DFT results

At the DFT (PBE) level, Mg3YFeZn [Cmmm] shows a volume of 20.5 Å³ per atom.
At the PET-MAD-S 1.6 (machine-learned potential) level, TaNb2N3 [Immm] shows a volume of 10.9 Å³ per atom.
At the rigid-ion Morse (force field) level, ordered Sn₀.₂₅Ge₀.₂₅Si₀.₅O₂ [P3m1, #156] shows a volume of 20.6 Å³ per atom.
As measured, Sn (I41/amd) has a volume of 27.05 Å³/atom (diffraction). According to GFN1-xTB (tight binding), β-Sn [I41/amd] has a volume of 22.2 Å³ per atom.